- Sc$_{6}$P$_{2}$As$_{3}$Sb (space group C2/m, No. 12): HISS+SOC computed energy gap 0.00 eV
- Y$_{2}$IrNi$_{3}$Ga$_{4}$ (space group P$\bar{4}$m2, No. 115), neutral Ga vacancy defect (site 3 of 3), 30-atom supercell, elemental reference states: r²SCAN (remark: doubtful: it includes the strain energy of another functional's geometry) formation energy E$_{f}$ 2.00 eV
- MgBiS$_{2}$Br(100) surface (space group C2/m, No. 12), slab thickness = 18.9 Å: r²SCAN VBM depth below vacuum 5.50 eV
- Fe$_{3}$AlSi$_{2}$(110) surface (space group P4/mmm, No. 123), slab thickness = 5.8 Å: GGA-PBEsol magnetic moment per atom 0.32 μB/atom
- B-ditantalum pentoxide(001) surface, slab thickness = 10.7 Å: GGA-PBEsol average nearest-neighbor distance 1.874 Å, slab thickness between the outermost nuclei 11.23 Å, min. internuclear distance 1.743 Å
- KNa$_{2}$P(010) surface (space group Pmmn, No. 59), slab thickness = 16.0 Å: vdW-DF3-opt2 computed energy gap 0.30 eV
- monoclinic double perovskite Sr$_{2}$ScNbO$_{6}$: r²SCAN lattice parameter a 5.701 Å, unit-cell parameter b 5.706 Å, lattice constant c 9.861 Å; vs lab value: a = 5.705, b = 5.697 Å (295 K, neutron powder diffraction, on the paper's own axes)
- ZrVMoGe2 (space group Pmc21): r²SCAN average volume per atom 16.2 Å^3/atom
- LaBr$_{2}$ (lanthanum(II) bromide) (space group R3m, No. 160): r2SCAN+D3(BJ) computed energy gap 0.00 eV
- MnNiF6 (space group R-3), Sn substituting for Mn, 1 in 4: GGA-PBEsol total spin magnetic moment of the cell 17 μ_B, maximum local spin moment 2.597 μ_B
- Sc$_{2}$Ir (space group Fd$\bar{3}$m, No. 227): TPSS near-Fermi-level density of states (DOS, window half-width ≈ 0.4 eV) 0.798 states/eV per atom
- Ti$_{2}$AlC MAX phase, Pt substitutional on Al, 1/8 substitution: LDA near-Fermi-level density of states (DOS, window half-width ≈ 0.4 eV) 0.537 states/eV per atom